Simulation summary

compound & space group & system & experiment & method & V/N [Å3/atom] \\
\hline
beta-cristobalite silica & I-42d & +4.5% biaxial strain in the (110) plane & unstrained SiO2 (P3121): volume 12.56 Å³/atom (diffraction) & DFT-PBEsol & 16.5 \\
defect chalcopyrite cadmium gallium telluride & I-4 & - & volume 31.32 Å³/atom (diffraction) & DFT-r2SCAN & 32.8 \\